Simulation summary

compound; space group; system; method; remark; result; experiment
half-Heusler ThNiSn; -; -; PBEsol; without LO-TO splitting; top zone-centre optical mode 155 cm-1; -
monoclinic Pt3NiGeSi3; Pm; external pressure of 7.5 GPa; PBEsol; -; theoretical E_gap 0.00 eV; -
tetragonal HgGa2S4; P-42m; -; PBE; doubtful; hole effective mass (harmonic mean over directions) 0.903 m_0; -
tetragonal Ni5Ge2Al3; P4/mmm; -; PBE; -; "volumetric mass density 6.915 g/cm³; average distance from each atom to its closest neighbor 2.522 Å; a 2.933 Å; c 14.51 Å; mean distance between the germanium site and the 8 closest atoms 2.548 Å"; -
monoclinic CuSbBr4; P2/m; -; LDA; -; θ_D from the mean sound velocity 156.8 K; -
cubic ordered GaAs0.25Sb0.75; P-43m; in the Ga4PSb3 lattice; PBEsol; -; "near-Fermi-level density of states (DOS, window half-width ≈ 0.2 eV) 0.019 states/eV per atom; VRH shear modulus G 33.54 GPa; E_Hill 85.45 GPa; elastic constant C11 94.21 GPa; elastic constant C12 47.36 GPa; elastic constant C44 42.66 GPa"; -
cubic Ca3PbF8; Pm-3m; -; PBE; -; compression modulus 75 GPa; -
Ga2Al2SbAs3; P-4m2; -; SCAN; -; effective mass of electrons 0.09 m_0; -
hexagonal ErNiAs; P6_3/mmc; -; PBE; -; volume 17.9 Å³ per atom; -
V2O5; C2/m; on the lattice of Nb2O5; PBEsol; -; theoretical direct gap E_g,dir 1.093 eV; unstrained V2O5 (Pmmn): smallest direct gap 2.3 eV (powder, diffuse reflectance)
YGaAlN3; P21; -; PBE; -; volume 13.1 Å³ per atom; -
tetragonal ordered LiCl0.2Br0.8; I4/mmm; -; WC; doubtful: it includes the strain energy of another functional's geometry; formation enthalpy -1.70 eV atom⁻¹; -